We ran HSE06+D3 on 1:2 ordered perovskite barium magnesium tantalum oxide (remark: of the electrons alone, at long wavelengths) and found that its refractive index (RI) is 2.02 and its double refraction is 0.0198.
We ran mBJ on tetragonal spinel trimanganese tetroxide (using the r2SCAN+U-optimized structure) and found that its theoretical band gap E_g is 2.08 eV.
When eulytine-type bismuth orthogermanate is calculated with optB86b-vdW, the polycrystalline shear modulus G is 43.0 GPa, the aggregate Young's modulus is 103 GPa, the isotropic Poisson's ratio is 0.202, the elastic tensor component C11 is 120 GPa, the elastic tensor component C12 is 27.1 GPa and the elastic tensor component C13 is 27.1 GPa. When it is measured, the C11 is 115.8 GPa (single crystal, 298 K) and the C12 is 27 GPa (single crystal, 298 K).
We ran DFT-PBEsol on bcc elemental tantalum and found that its average volume per atom is 17.7 A^3/atom. Experimentally, Ta (Im-3m) has a volume of 18.01 Å³/atom (diffraction).
We ran vdW-DF-cx on rock-salt AgBr (space group Fm-3m) and found that its formation energy from the elements is -0.28 eV/atom. Measurements on it find a formation enthalpy of -100.37 kJ/mol (298 K).
When cubic ferrous aluminate (space group Fd-3m) is calculated with r2SCAN+U, the average volume per atom is 9.7 A^3/atom. Experimentally, it has a volume of 9.69 Å³/atom (diffraction).
When tetragonal dimanganese boride is calculated with revPBE (remark: in its own antiferromagnetic order), the magnetization M is 0.00 μ_B/atom.
We ran HSE06+D3 on rhombohedral chromium(III) sulphate (space group R-3) (remark: D3 may have made this false) and found that its formation energy from the elements is -1.72 eV/atom. Experimentally, it has a formation enthalpy of -695.7 kcal/mol, or -1.775 eV/atom (298 K).
When rhombohedral perovskite caesium germanium chloride is calculated with DFT-r2SCAN, the theoretical direct band gap is 2.36 eV.
When fluorite-type SrCl2 (space group Fm-3m) is calculated with DFT-r2SCAN, the polycrystalline shear modulus G is 15.1 GPa, the aggregate Young's modulus is 40.0 GPa, the isotropic Poisson's ratio is 0.323, the elastic tensor component C11 is 74.0 GPa, the elastic tensor component C12 is 19.4 GPa and the elastic tensor component C13 is 19.4 GPa. In the lab, it shows a shear modulus of 14.41 GPa (fluorite, 298 K, Hill average of single-crystal constants, Brillouin scattering elastic constants), a Poisson's ratio of 0.328 (fluorite, 300 K, Hill average from single-crystal constants, resonance), a C11 of 68 GPa (fluorite, single crystal, 300 K, ultrasonic) and a C12 of 16.4 GPa (195 K, ultrasonic pulse echo).
We ran optB88-vdW on thenardite-type cadmium orthosilicate and found that its theoretical direct band gap is 1.67 eV.
We ran HSE06+D3 on AlB2-type titanium diboride (space group P6/mmm) and found that its average volume per atom is 8.1 A^3/atom. Measurements on it find a volume of 8.55 Å³/atom (diffraction).
We ran r2SCAN+D3 on delta-molybdenum mononitride (space group P63mc) and found that its bulk elastic modulus is 369 GPa. Measurements on it find a bulk modulus of 345 GPa (powder, synchrotron X-ray diffraction in a diamond anvil cell).
When cubic perovskite KMnF3 (space group Pm-3m) is calculated with BLYP, the theoretical band gap E_g is 2.49 eV.
We ran r2SCAN+rVV10 on rock-salt rubidium iodide and found that its zone-center TO phonon frequency is 82.1 cm^-1. Measurements on it find a zone-centre TO phonon of 74.3 cm⁻¹ (rock-salt).
We ran DFT (LDA) on tetragonal InPS4 (space group I-4) and found that its average volume per atom is 22.6 A^3/atom. Experiment gives it a volume of 23.87 Å³/atom (diffraction).
We ran PBEsol+U on erbium ferrite orthoferrite (remark: of the electrons alone, at long wavelengths, on the crystal relaxed again in that, with a U of 3.5 eV on Fe) and found that its refractive index (RI) is 2.53 and its double refraction is 0.0878.
When monoclinic lanthanum(III) phosphate (space group P21/c) is calculated with r2SCANh, the lattice constant a is 6.502 angstrom, the b is 7.085 angstrom, the length of lattice vector c is 8.285 angstrom and the crystallographic angle β is 126.44 °. Measurements on LaPO4 (P21/c) find a = 6.839, b = 7.075, c = 6.508 Å (monazite, P21/n setting, powder XRD, on the paper's own axes).
We ran revPBE on cubic CeOs4P12 (space group Im-3) and found that its magnetization M is 0.00 μ_B/atom.
We ran revPBE+D3 on tetragonal triuranium silicide and found that its U spin moment is 0.00 Bohr magnetons.
When antifluorite dimagnesium germanide is calculated with SCAN, the formation energy from the elements is -0.32 eV/atom. When it is measured, the formation enthalpy is -115 kJ/mol, or -0.399 eV/atom (CaF2 type (C1), 298 K).
When brucite MDH (space group P-3m1) is calculated with B3LYP, the bulk elastic modulus is 35 GPa. In the lab, it shows a bulk modulus of 46 GPa (Brillouin scattering).
We ran B3LYP on tetragonal titanium dodecaberyllide and found that its polycrystalline shear modulus G is 141 GPa, its aggregate Young's modulus is 311 GPa, its isotropic Poisson's ratio is 0.101, its elastic tensor component C11 is 362 GPa, its elastic tensor component C12 is 3.9 GPa and its elastic tensor component C13 is 27.8 GPa. In the lab, it shows a shear modulus of 127 GPa (ceramic, ultrasonic velocity), a Young's modulus of 294.9 GPa (polycrystal, nanoindentation) and a Poisson's ratio of 0.099 (D2b).
We ran optB88-vdW on alpha-potassium lutetium double tungstate and found that its formation energy from the elements is -2.81 eV/atom.